| Compound | Symmetry | Case | Functional | Remark | Volume [A^3/atom] | experiment |
|---|---|---|---|---|---|---|
| CsIrF6 | R-3m | - | MACE-MPA-0 (machine-learned potential) | - | 21 | - |
| cubic Ga4As3Sb | No. 215 | - | WC | - | 25 | - |
| Ti5Cu7 | P-3m1 | - | GGA-PBEsol | - | 14 | - |
| rhombohedral In3Te4 | No. 166 | [1-100] axis strained uniaxially by -0.8% | r2SCAN+D3(BJ) | - | 31 | - |
| triclinic ScAl3P4S12Se4 | No. 1 | - | GGA-PBEsol | - | 23 | - |
| tetragonal InGa2AlAs4 | No. 111 | - | r2SCAN meta-GGA | - | 24 | - |
| monoclinic Zn2SSe | No. 8 | [100] axis strained uniaxially by +0.5% | MACE-MPA-0 (machine-learned potential) | - | 22 | - |
| orthorhombic tridymite (silicon(IV) oxide) | No. 20 | [100] axis strained uniaxially by -1% | WC | - | 14 | unstrained SiO2 (C2221): volume 15.08 Å³/atom (diffraction) |
| monoclinic FePdNi4 | No. 12 | - | MACE-MPA-0 (machine-learned potential) | - | 12 | - |
| monoclinic Ca2Au2Cu3 | No. 12 | - | r2SCAN meta-GGA | - | 19 | - |
| Sc2GaAl2N5 | I-4m2 | - | PET-OMat-S+D3(BJ) (machine-learned potential) | - | 12 | - |
| TlGeTe3 | P21/m | - | PET-OMat-S (machine-learned potential) | doubtful: the cell's symmetry or starting geometry may have kept it from a lower structure | 32 | - |
| Mo2Cr3C2 | C2/m | +2.4% uniaxial strain along [100] | SevenNet-l3i5 (machine-learned potential) | - | 11 | - |
| brookite titanium(IV) oxide | No. 61 | - | Buckingham (force field) | - | 11 | volume 10.72 Å³/atom (diffraction) |
| orthorhombic carbon bisulfide | No. 60 | at 6 gigapascals | rVV10 | - | 19 | - |
| trigonal Cu2HfP2 | No. 164 | -1% (0001) biaxial strain | PET-OMAD-S (machine-learned potential) | - | 15 | - |